First-principles data

Ta2O5 (space group Pmmn), +2.25% biaxial strain in the (001) plane, other dimensions held / PET-MAD-S 1.6 (machine-learned potential) / ΔE vs. the undeformed cell 21.48 meV per atom / half-trace of the in-plane stress tensor (compression negative) 10.60 GPa
GeZr2O6 (space group C2), uniaxially strained by +1% along [001] / HSE06@PBE / theoretical band gap 6.17 eV
chromium(III) oxychloride, 2D form / WC / ionization potential 5.55 eV
SnGe7S2Se6 (space group Pm), +0.8% equibiaxial strain in (001) / rev-vdW-DF2 / hole eff. mass (directional harmonic avg.) 0.547 m_e / ΔE vs. the undeformed cell 0.736 meV per atom / half-trace of the in-plane stress tensor (compression negative) 0.712 GPa
Sc2Ge2Te5 (space group P-3m1) / rev-vdW-DF2 / unit-cell parameter a 4.169 angstrom / unit-cell edge length c 17.06 angstrom / density 5.645 g/cm³ / mean nearest-neighbour (NN) spacing 2.916 angstrom / shortest center-to-vertex distance in the Te coordination polyhedron 2.843 angstrom / longest Te bond length in the first coordination shell 3.065 angstrom
La2Ru6SiGe3 (space group P-6m2), -3.6% biaxial strain in the (0001) plane, other dimensions held / DFT-PBEsol / electronic density of states near the Fermi level (within about 0.4 eV) 0.835 states/eV per atom / half-trace of the in-plane stress tensor (compression negative) -16.75 GPa
Li2Cr3NbO8 (space group R-3m) / revPBE (remark: not the ground state) / magnetization M 0.64 μB per atom
Cu3In2AlO6 (space group C2/m), at 6 GPa / DFT-PBE / theoretical smallest direct gap 1.316 eV
rocksalt scandium nitride / PET-OMat-S (machine-learned potential) / bulk modulus B 196 GPa [experimental value: bulk modulus 221 GPa (powder, synchrotron XRD in a diamond anvil cell to 53.9 GPa)]
Co (space group Fm-3m), +1% uniaxial strain along [111] / MEAM (force field) / cell volume per atom 11.1 Å3/atom [experimental value: unstrained Co (Fm-3m): volume 11.13 Å³/atom (diffraction)]
δ-gallium(III) oxide / PBE0@PBE / theoretical smallest direct gap 4.627 eV [experimental value: Ga2O3 (β, C2/m): smallest direct gap 4.9 eV (ARPES)]
TiHfGe2Si2 (space group C2) / DFT-PBE / electronic density of states near the Fermi level (within about 0.2 eV) 0.352 states/eV per atom
SrSnMoO6 (space group P312) / HSE06@PBE / theoretical smallest direct gap 3.929 eV
HfNbV2O8 (space group C2/m) / DFT-PBE / maximum local spin moment 1.428 Bohr magnetons
cubic perovskite PTO / PBEsol0 / theoretical band gap 3.40 eV
SrPbTi2O6 (space group Pmm2) / PBE+U (remark: doubtful) / hole eff. mass (directional harmonic avg.) 1.473 m_e
Mn6Ni6C (space group Fd-3m) / DFT-PBE / maximum local spin moment 3.090 Bohr magnetons
MoSn4S10 (space group P-3m1), P = 4 GPa / rVV10 / volumetric change -8.192 %
FePt3B4 (space group Cm) / DFT-PBEsol / formation energy per atom -0.05 eV atom⁻¹
CaCdF4 (space group P4/mmm), -0.8% equibiaxial strain in (100) / DFT (LDA) / conduction-band effective mass 0.49 m_e
ordered CdS0.8Te0.2 (space group R-3m) / PET-MAD-S 1.6 (machine-learned potential) / formation energy per atom -0.66 eV atom⁻¹
MgZrBi2 (space group R-3m) / DFT-PBEsol (remark: without LO-TO splitting) / highest phonon wavenumber at q = 0 (without LO–TO splitting) 189 cm^-1
Ta2Ag (space group I4/mcm), on the lattice of Ta2Ni / DFT-PBE / mean nearest-neighbour (NN) spacing 2.560 angstrom / mean distance d_avg of the 10 nearest atoms from the Ag site 2.622 angstrom
TaZr2C2Si (space group P3m1) / DFT-PBEsol / formation energy per atom -0.83 eV atom⁻¹
ZnGe2Sn3O6 (space group P4mm) / HSE06@PBE / theoretical smallest direct gap 2.684 eV
HfSnSi2O8 (space group I-4m2), uniaxially strained by -1.5% along [001] / HSE06@PBE / theoretical smallest direct gap 4.863 eV
silicon carbide (space group P6_3/mmc), P = 4 GPa / r²SCAN+rVV10 / cell volume per atom 13.4 Å3/atom [experimental value: SiC (R3m) at ambient pressure: volume 10.34 Å³/atom (diffraction)]
Gd4Co4Ge7 (space group I4/mmm) / PBE+U / maximum local spin moment 6.930 Bohr magnetons
AsTe (space group Fm-3m) / rev-vdW-DF2 (remark: without LO-TO splitting) / highest phonon wavenumber at q = 0 (without LO–TO splitting) 134 cm^-1
B2NP (space group P-3m1) / rev-vdW-DF2 (remark: without LO-TO splitting) / highest phonon wavenumber at q = 0 (without LO–TO splitting) 729 cm^-1
LaYO3 (space group P3m1), at 5 GPa / DFT-PBEsol / unit-cell parameter a 3.753 angstrom / unit-cell edge length c 5.781 angstrom / density 6.494 g/cm³ / mean nearest-neighbour (NN) spacing 2.288 angstrom / shortest center-to-vertex distance in the O coordination polyhedron 2.184 angstrom / longest O bond length in the first coordination shell 3.043 angstrom
cubic perovskite lead metastannate / optB88-vdW / theoretical smallest direct gap 2.224 eV [experimental value: PbSnO3 (Fd-3m): band gap 2.8 eV (powder, UV-vis diffuse reflectance)]